{"formula": "C6H2Cl2O4", "sg": "P2_1/c, #14", "case": "biaxially strained by +1% in the (001) plane", "lab value": "unstrained C6H2Cl2O4 (P21/c): volume 12.31 Å³/atom (100 K, diffraction)", "xc": "r²SCAN+D3(BJ)", "volume [Å^3/atom]": 12.2}
{"formula": "UMn2Ge2", "sg": "I4/mmm, #139", "lab value": "volume 17.12 Å³/atom (diffraction)", "xc": "LDA", "volume [Å^3/atom]": 15.3}
{"formula": "GeSi3", "sg": "Pmmn", "xc": "MACE-MPA-0 (machine-learned potential)", "volume [Å^3/atom]": 21.1}
{"formula": "Cu2ZnSiSe2Te2", "sg": "C2, #5", "xc": "LDA", "volume [Å^3/atom]": 22.8}
{"formula": "defect chalcopyrite HgGa2Se4", "xc": "PBEsol", "volume [Å^3/atom]": 25.5}
{"formula": "SrRu2Se6", "sg": "P-31m", "xc": "r²SCAN", "volume [Å^3/atom]": 22.8}
{"formula": "ZnSn2O5", "sg": "C2/c, #15", "xc": "r²SCAN", "volume [Å^3/atom]": 13.9}
{"formula": "Li6PS5Cl", "sg": "F-43m, #216", "xc": "LDA", "volume [Å^3/atom]": 19.4}
{"formula": "CoRh2Se4", "sg": "C2/m, #12", "xc": "PBEsol", "volume [Å^3/atom]": 16.9}
{"formula": "KBaMo6Te6", "sg": "P-6, #174", "xc": "r²SCAN+SOC", "volume [Å^3/atom]": 26.8}
{"formula": "CaSn2S3", "sg": "P-3m1, #164", "case": "under 3 GPa", "xc": "PET-MAD-S 1.6 (machine-learned potential)", "volume [Å^3/atom]": 23.4}
{"formula": "Pd6CuAuIn2", "sg": "P-1", "xc": "PET-OMat-S (machine-learned potential)", "volume [Å^3/atom]": 16.2}
{"formula": "KNbS2", "sg": "P-6m2, #187", "lab value": "KNbS2 (P63/mmc): volume 19.65 Å³/atom (diffraction)", "xc": "HSE06", "volume [Å^3/atom]": 19.9}
{"formula": "VCuAl", "sg": "P4/nmm, #129", "case": "biaxially strained by -0.5% in the (100) plane", "xc": "PET-OMAD-S (machine-learned potential)", "volume [Å^3/atom]": 13.1}
{"formula": "InPd6Te", "sg": "P4/mmm", "xc": "PBEsol", "volume [Å^3/atom]": 16.0}
{"formula": "ordered Hf0.2Zr0.8Zn", "sg": "P4/mmm, #123", "case": "+1.6% uniaxial strain parallel to [100]", "xc": "HSE06", "volume [Å^3/atom]": 18.5}